Calculated properties

Q: What does vdW-DF-cx give for RuNiCu (No. 99)?
A: The total magnetic moment per atom is 0.07 μ_B/atom.

Task: estimate the HISS result for FeNi₃B₂ (No. 42) (remark: not the ground state).
Answer: calculated band gap Eg 0.00 eV

Task: estimate the GW (G₀W₀@HSE06) result for B3N2P (Imm2) (+2.4% biaxial strain in the (100) plane).
Answer: calculated band gap Eg 1.71 eV

Q: What does MACE-MPA-0 (machine-learned potential) give for Ca₄Pt₂FeNiN₂ (No. 139) (+1.6% (001) biaxial strain) (remark: without LO-TO splitting)?
A: The ω_max(Γ) is 785 cm-1.

Task: estimate the HSE06 result for NaMgAs (No. 187).
Answer: cell volume per atom 25.8 Å3/atom
As measured, NaMgAs (P4/nmm) has a volume of 23.18 Å³/atom (diffraction).

Q: What does HSE06 give for CsRbBi₂S₄ (No. 5)?
A: The calculated lowest direct bandgap is 2.766 eV.

Q: What does LDA give for InAl3Sb2P2 (P3m1) (+1.5% uniaxial strain along [1-100])?
A: The cell volume per atom is 25.6 Å3/atom.

Task: estimate the r2SCAN result for HfVSe₄ (No. 10) (remark: doubtful: it includes the strain energy of another functional's geometry).
Answer: formation energy per atom -1.15 eV atom⁻¹